Computed values

ScGaAlN3 in P3m1 was studied in MS2 (remark: doubtful: it includes the strain energy of another functional's geometry), where its formation energy from the elements equals -1.1 eV per atom.
Within HSE06, Zn3MnSeTe3 in No. 38 (at 4 GPa) is found to have a net magnetic moment μ of 0.6 Bohr magnetons per atom.
CoRuSi4 in No. 123 was studied in PBE, where its formation energy from the elements equals -0.4 eV per atom.
A 2D sheet of phosphorus (-0.8% biaxial strain in its plane) was studied in vdW-DF-C09, where its ionisation energy equals 5.0 eV.
Within LDA, Zn3LuPAs2 in No. 187 is found to have a mean atomic volume of 24 A^3/atom.
Within PBE, copper(I) oxide in No. 224 (+3% shear strain between [001] and [110]) is found to have a calculated lowest direct bandgap of 0.445 eV. Experiment gives unstrained Cu2O (Pn-3m) a band gap of 2.1 eV (298 K).
Within LDA, Co2LaAs2 in No. 139 (-1.5% biaxial strain in the (001) plane) is found to have a net magnetic moment μ of 0.3 Bohr magnetons per atom. In the lab, Co2LaAs2 (I4/mmm) shows a net moment of 0.176 μB/atom (with 1.98 Co atoms per formula unit, at 10 K, from the magnetisation in a field, on a polycrystal).
Zn4MgO5 in No. 12 (-1% biaxial strain in the (001) plane) was studied in PBEsol, where its low-frequency dielectric constant equals 22.
Mg4Ge2SnSiN8 in No. 1 (+1.5% shear strain between [001] and [100]) was studied in PET-MAD-S 1.6 (machine-learned potential), where its total energy per atom referenced to zero strain equals 0.765 meV/atom and its shear stress τ equals 1.381 GPa.
Within rev-vdW-DF2, SnZnTe2 in P4mm is found to have a lowest Γ-point phonon frequency excluding acoustic modes (imaginary reported as negative) of 34.46 1/cm.
tetragonal zircon BVO was studied in B3LYP, where its calculated lowest direct bandgap equals 4.143 eV.
Within PBE, Si3P4 in P63 is found to have a formation energy from the elements of 0.1 eV per atom.
Within MEAM (force field), Ti4C3 in No. 160 (+2% uniaxial strain along [0001]) (remark: doubtful: it relaxed to a cell whose proportions differ from the given one's by over 8%) is found to have a mean atomic volume of 12 A^3/atom.
Within PBE, a 2D sheet of boron nitride (+1.6% biaxial strain in its plane) is found to have a total energy per atom referenced to zero strain of 14.64 meV/atom and an average in-plane stress (tensile positive) of 5.181 N/m.
Within PBE, AuNaClBr in No. 160 is found to have a CBM effective mass of 0.17 m₀.
Within HSE06, rhombohedral BTO (-1% uniaxial strain along [0001]) is found to have a calculated energy gap of 3.9 eV. Experimentally, unstrained BaTiO3 (tetragonal, P4mm) has a band gap of 3.2 eV (approximate).